DFT results

Task: estimate the TM result for orthorhombic ScGaAl$_2$N$_4$ (Cmmm) (uniaxial strain ∥ [100]: +0.75%).
Answer: energy relative to the unstrained cell 0.606 meV/atom and uniaxial stress, positive in tension 2.827 GPa

Q: What does r2SCANh give for orthorhombic RbAuSe (Cmcm)?
A: The calculated band gap is 2.73 eV.

Q: What does PET-OMAD-S (machine-learned potential) give for La2CdSi2 (Immm)?
A: The volume is 23.6 Å³/atom.

Q: What does r²SCAN give for CaHe2TiF6 (Fm-3m) (on the lattice of CaHe2ZrF6)?
A: The lowest optical phonon at the zone centre (negative if imaginary) is 93.00 cm⁻¹, the mean electronic relative permittivity is 2.015, the long-wavelength refractive index (mean over directions) is 1.419 and the birefringence (extraordinary less ordinary index) is 0.000.

Task: estimate the r2SCANh result for orthorhombic AgTlTe (Pnma).
Answer: calculated band gap 1.31 eV

Q: What does MS2 give for tetragonal HfZr$_2$Al (P4/mmm)?
A: The density of states within about 0.2 eV of the Fermi level is 0.758 states/eV per atom.

Q: What does GFN1-xTB (tight binding) give for h-boron nitride (P6$_3$/mmc)?
A: The volume is 9.3 Å³/atom.
Measurements on it find a volume of 9.04 Å³/atom (diffraction).

Q: What does r²SCAN give for orthorhombic Ce$_2$Fe$_3$CoP$_4$ (C222)?
A: The formation energy is -0.90 eV/atom.